ordered Sb2S1.5Te1.5 in C2/m (under 2 GPa) was studied in PET-OMat-S+D3(BJ) (machine-learned potential), where its atomic volume equals 26.9 A^3/atom.
Within optB88-vdW, cubic SrHfO3 is found to have an atomic volume of 13.9 A^3/atom.
Within PET-MAD-S 1.6 (machine-learned potential), Si5GeN8 in Pm (+2.4% uniaxial strain along [010]) is found to have an atomic volume of 10.9 A^3/atom.
ordered RuGe0.25Si0.75 in R3 ((0001) in-plane biaxial strain of +0.5%) was studied in PET-OMat-S (machine-learned potential), where its atomic volume equals 13.7 A^3/atom.
C16 Zr2Ni ((100) in-plane biaxial strain of -1.5%) was studied in GGA-PBEsol, where its atomic volume equals 17.5 A^3/atom. Measurements on unstrained Zr2Ni (I4/mcm) find a volume of 18.32 Å³/atom (diffraction).
wurtzite ZnS in P63mc (-1.2% biaxial strain in the (11-20) plane) was studied in PET-OMat-S (machine-learned potential), where its atomic volume equals 19.9 A^3/atom. Experiment gives unstrained ZnS (P63mc) a volume of 19.81 Å³/atom (diffraction).
Within CHGNet 0.3.0 (machine-learned potential), BaSnO2S in P4/mmm (under 2 GPa) is found to have an atomic volume of 18.2 A^3/atom.
Within LDA, TiWO5 in I4mm (under 6 GPa) is found to have an atomic volume of 16.3 A^3/atom.
ordered Mg0.5Zn0.5O in R3m was studied in GGA-PBE, where its atomic volume equals 12.3 A^3/atom.
Within GGA-PBE, ordered In0.875Ga0.125As0.125Sb0.875 in R3m (under uniaxial strain of -2.4% in the [0001] direction) is found to have an atomic volume of 34.5 A^3/atom.
Within GGA-PBEsol, Cr3MnSe4 in P2/m (under uniaxial strain of +1.2% in the [100] direction) is found to have an atomic volume of 16.5 A^3/atom.
Within GGA-PBE, MgSnN2 in P3m1 is found to have an atomic volume of 14.5 A^3/atom.